Simulation summary

| compound | symmetry | system | theory | cell volume per atom [Å³/atom] | expt. |
|---|---|---|---|---|---|
| orthorhombic K$_6$SbPTe$_8$ | Amm2, #38 | - | DFT (r2SCAN) | 38.6 | - |
| orthorhombic nickel germanide | - | - | PET-OMAD-S (machine-learned potential) | 13.1 | volume = 13.40 Å³/atom (diffraction) |
| Sn3Si3C2Ge4 | Pmm2 | +2% biaxial strain in the (100) plane | DFT (PBEsol) | 20.3 | - |
| hexagonal VPbS$_2$ | P6$_3$/mmc, #194 | -2% biaxial strain in the (11-20) plane | DFT (PBEsol) | 18.9 | - |